DFT results

Q: What does r²SCAN give for orthorhombic KGe2N3 (space group Cmc2_1)?
A: The volume per atom is 13.1 Å^3/atom.

Task: estimate the r2SCAN+rVV10 result for triclinic SnSb3S3Br5 (space group P1).
Answer: volume per atom 28.2 Å^3/atom

Task: estimate the r²SCAN result for tetragonal Pt8PTe7 (space group P-4m2).
Answer: volume per atom 25.6 Å^3/atom

Q: What does r²SCAN give for ThSiO4 (space group P21/c)?
A: The volume per atom is 12.4 Å^3/atom.
Measurements on ThSiO4 (P21/c) find a volume of 12.38 Å³/atom (diffraction).